Simulation summary

## CaIn₂TiO₆ (R3), neutral In on the Ca site, simulation box of 40 atoms
HSE results
calculated largest eigenvalue gap in the neighborhood of the Fermi level: 3.786 eV
calculated occupied-unoccupied gap: 0.000 eV

## GeS₂ (Fdd2), Mg at the Ge position (site 1 of 2), on 1 of 12 sublattice sites
DD-RSH-CAM results
remark: doubtful
calculated largest eigenvalue gap in the neighborhood of the Fermi level: 2.149 eV
lab value: undoped GeS2 (amorphous): optical gap 3.07 eV

## In₃AlP₄ (I-42m)
DD-r²SCANH results
calculated largest eigenvalue gap in the neighborhood of the Fermi level: 2.221 eV
calculated occupied-unoccupied gap: 2.221 eV
lab value: In3AlP4 (alloy, P63mc): band gap 2.05 eV (nanostructure, 300 K, cathodoluminescence)

## Gd3InO6 (R-3)
HISS results
calculated largest eigenvalue gap in the neighborhood of the Fermi level: 5.746 eV
calculated occupied-unoccupied gap: 5.746 eV
largest local magnetic moment (spin contribution): 6.922 μ_B

## ScGaAlN₃ (P3m1), Ti at the Sc position, on 1 of 4 sublattice sites
B3LYP results
remark: doubtful: a hybrid seldom loses a moment, so this one has probably kept a false state from its start
calculated largest eigenvalue gap in the neighborhood of the Fermi level: 1.727 eV
calculated occupied-unoccupied gap: 0.000 eV
net spin magnetisation per cell: 0.000 μ_B
largest local magnetic moment (spin contribution): 0.000 μ_B

## reidite (ZrSiO₄) (I4₁/a), Au at the Zr position, 25% Au doping
HSE results
calculated largest eigenvalue gap in the neighborhood of the Fermi level: 3.076 eV
calculated occupied-unoccupied gap: 1.423 eV
net spin magnetisation per cell: 1 μ_B
largest local magnetic moment (spin contribution): 0.415 μ_B
lab value: undoped ZrSiO4 (phase not stated): band gap 6.5 eV

## Mg3VO4 (Pm-3m), neutral V vacancy, 32-atom cell
HLE17 results
remark: doubtful: the moment doesn't fit the electron count, so bands are partly filled on this k-mesh
calculated largest eigenvalue gap in the neighborhood of the Fermi level: 1.341 eV
calculated occupied-unoccupied gap: 0.000 eV

## Na₂CdSTe (P3m1)
HSE results
calculated largest eigenvalue gap in the neighborhood of the Fermi level: 2.193 eV
calculated occupied-unoccupied gap: 2.193 eV

## KNa2Au3P2 (R-3m), neutral Na vacancy, 32-atom cell
optB88-vdW results
calculated largest eigenvalue gap in the neighborhood of the Fermi level: 0.489 eV
calculated occupied-unoccupied gap: 0.000 eV

## Ga₃AlP₂As₂ (Fmm2), neutral vacant As site, simulation box of 32 atoms
DD-r²SCANH results
remark: doubtful: the run may have ended in a false, metastable or unconverged electronic or spin state
calculated largest eigenvalue gap in the neighborhood of the Fermi level: 0.709 eV
calculated occupied-unoccupied gap: 0.000 eV
net spin magnetisation per cell: 0.250 μ_B
largest local magnetic moment (spin contribution): 0.043 μ_B

## Pb₅Sn₃S₈ (Pmm2)
SCAN0 results
calculated largest eigenvalue gap in the neighborhood of the Fermi level: 1.158 eV
calculated occupied-unoccupied gap: 1.158 eV

## InSbF6 (C2/m), Pb substituting for In, 1 in 4
GGA-PBEsol results
remark: doubtful: it relaxed to a cell whose proportions differ from the given one's by over 8%
calculated largest eigenvalue gap in the neighborhood of the Fermi level: 2.057 eV
calculated occupied-unoccupied gap: 0.000 eV